First-principles data

When PtTi (P4/mmm, No. 123) is calculated with HISS, the calculated band gap is 0.00 eV.
When C12H8AgN5O3 (C2) is calculated with DFT (LDA), the calculated smallest direct gap is 1.472 eV.
When Co<sub>4</sub>Cu<sub>3</sub> (I4/mmm, No. 139) (-1% uniaxial strain along [100]) is calculated with DFT-PBEsol, the lattice constant c is 24.39 Å, the density is 9.383 g/cm³, the mean distance to the nearest neighbour is 2.418 Å, the shortest distance from Cu to its first shell of neighbours is 2.478 Å, the longest distance from Cu to its first shell of neighbours is 2.523 Å and the mean transverse strain is 0.329 %.
When SmAu2Ge2 (I4/mmm) is calculated with DFT (r2SCAN), the density of states within about 0.2 eV of the Fermi level is 1.099 states/eV per atom, the spin polarisation near the Fermi level is 73.30 % and the largest spin moment on one atom is 5.367 μB.
We ran DFT-PBEsol on ruthenium monosilicide (P6<sub>3</sub>/mmc, No. 194) and found that its calculated band gap is 0.00 eV. Measurements on RuSi (P213) find a band gap of 0.31 eV (activated resistivity).
When SrMgZn<sub>2</sub>Ga<sub>2</sub> (P-3m1, No. 164) is calculated with DFT (LDA), the calculated band gap is 0.00 eV.
We ran MS2 on CuInSnSe<sub>4</sub> (Imma, No. 74) and found that its volume is 23.9 Å³ per atom.
We ran DFT-PBEsol on MgCu2-type lanthanum dialuminide and found that its density is 4.895 g/cm³, its mean distance to the nearest neighbour is 3.013 Å, its lattice constant a is 8.059 Å and its mean distance from the La site to its 16 nearest neighbours is 3.378 Å. As measured, LaAl2 (Fd-3m) has a density of 4.74 g/cm³ (X-ray density) and a = 8.18 Å (C15 (Cu2Mg type), diffraction).
When Bi<sub>5</sub>Sb<sub>3</sub>O<sub>14</sub> (P-1, No. 2) is calculated with GW (G0W0 from PBEsol), the calculated band gap is 2.22 eV.
We ran PBEsol+SOC on Sr<sub>2</sub>CoPO<sub>6</sub> (Fm-3m, No. 225) and found that its density of states within about 0.2 eV of the Fermi level is 0.385 states/eV per atom, its largest spin moment on one atom is 2.808 μB and its largest orbital moment on one atom, in size is 0.131 μB.
We ran DFT (r2SCAN) on Pt4GeTe5 (R-3m) and found that its volume is 22.0 Å³ per atom.
We ran DFT-PBEsol on Ru<sub>2</sub>CuAl (P2/m, No. 10) (remark: doubtful) and found that its mean Fermi velocity is 2.889 10⁵ m/s.
We ran DFT-PBEsol on In2BP2As (I-4m2) and found that its density of states within about 0.2 eV of the Fermi level is 0.076 states/eV per atom, its shear modulus (Hill average) is 32.71 GPa, its Young's modulus (Hill average) is 86.34 GPa, its elastic constant C11 is 120.9 GPa, its elastic constant C12 is 48.23 GPa and its elastic constant C13 is 61.59 GPa.
We ran evGW@r2SCAN on La<sub>4</sub>Ti<sub>3</sub>O<sub>12</sub> (R-3, No. 148) (+1.6% biaxial strain in the (0001) plane) and found that its calculated band gap is 5.46 eV. Measurements on unstrained La4Ti3O12 (R-3) find a band gap of 3.95 eV (powder, diffuse reflectance onset).
We ran DFT (LDA) on SrWF6 (R-3m) and found that its volume is 12.5 Å³ per atom.
When SrMg4Ge3 (P4/mmm) is calculated with DFT (r2SCAN), the density of states within about 0.2 eV of the Fermi level is 0.114 states/eV per atom.
When Ta<sub>3</sub>Al (P4/mmm, No. 123) is calculated with DFT (LDA) (remark: doubtful), the mean Fermi velocity is 3.549 10⁵ m/s.
We ran Stillinger-Weber (force field) on ordered ZnS<sub>0.5</sub>Se<sub>0.5</sub> (Cm, No. 8) (-0.5% uniaxial strain along [100]) and found that its volume is 21.4 Å³ per atom.
When Y<sub>2</sub>FeNiGe<sub>4</sub> (Amm2, No. 38) is calculated with hybrid DFT (HSE06), the density of states within about 0.2 eV of the Fermi level is 0.399 states/eV per atom, the shear modulus (Hill average) is 42.19 GPa, the Young's modulus (Hill average) is 112.6 GPa, the Poisson's ratio (Hill average) is 0.334, the longitudinal speed of sound in a polycrystal is 4.961 km/s and the transverse speed of sound in a polycrystal is 2.475 km/s.
When BaPbUCoO6 (P4/nmm) is calculated with PBEsol+U, the largest spin moment on one atom is 2.551 μB and the energy relative to the F-43m order is -17.70 meV/atom.
We ran DFT (r2SCAN) on Ca3Al3Sn2VO14 (P321) (remark: doubtful) and found that its mean electron effective mass is 2.66 electron masses.
We ran DFT-PBEsol on Pt2Cu7 (Immm) and found that its calculated band gap is 0.00 eV.
We ran DFT (r2SCAN) on TaMoAuAl5 (Pmm2) (+0.5% biaxial strain in the (100) plane) and found that its longest distance from Al to its first shell of neighbours is 3.036 Å and its strain normal to the (100) plane is -0.473 %.
We ran PET-MAD-S 1.6 (machine-learned potential) on Pb<sub>2</sub>MgSn<sub>3</sub>S<sub>6</sub> (C2/m, No. 12) and found that its bulk modulus is 36 GPa.